Simulation summary

vdW-DF2 gives GeBi₃InTe₇ (space group P3m1) a calculated minimum direct energy gap of 0.586 eV.

r2SCAN+D3(BJ) predicts that H₂SeO₃ (space group P1) (at 4 gigapascals) has a conduction-band effective mass of 0.97 m_0.

DFT-PBEsol gives MgHgPBr (space group R3m) (fixed MgHgAsBr cell) a mean NN distance of 2.530 Å and a P-site bond length averaged over the 4 nearest neighbours of 2.536 Å.

DFT (r2SCAN) gives thallium indium disulfide-III (remark: doubtful: it includes the strain energy of another functional's geometry) a formation energy of -0.70 eV per atom.

DFT (LDA) gives ordered Sc₀.₇₅In₀.₂₅N (space group C2/m) ((001) biaxial strain, ε = -0.5%) a hole effective mass mh* harmonically averaged over directions of 0.564 m_0.

PET-MAD-S 1.6 (machine-learned potential) predicts that ordered Cd₀.₇₅Zn₀.₂₅S₀.₇₅Se₀.₂₅ (space group Pm) (uniaxial [010] strain of +2.25%) has an atomic volume of 24.8 Å³ per atom.

DFT-PBE predicts that Mn₃Sn (space group P6₃/mmc) (in the ferromagnetic phase) has a highest spin moment of any atom of 1.743 μB. In the lab, Mn3Sn (P63/mmc) shows an ordered moment of 3 μB (for Mn, by neutron diffraction).

DFT-PBE gives RuNi₃Si₄ (space group Pm) a Ru-site bond length averaged over the 10 nearest neighbours of 2.578 Å.

DFT (r2SCAN) predicts that In2AlSb3 (space group P3m1) has a calculated minimum direct energy gap of 0.522 eV.

DFT-PBEsol predicts that HfSiO4 (space group I41/amd) has an atomic volume of 10.7 Å³ per atom. In the lab, HfSiO4 (I41/amd) shows a volume of 10.73 Å³/atom (diffraction).

DFT (r2SCAN) predicts that ScLuO3 (space group R32) (remark: doubtful) has a conduction-band effective mass of 3.56 m_0.

DFT-PBE gives ordered Cd₀.₅Zn₀.₅HF (space group Cmmm) a conduction-band effective mass of 0.34 m_0.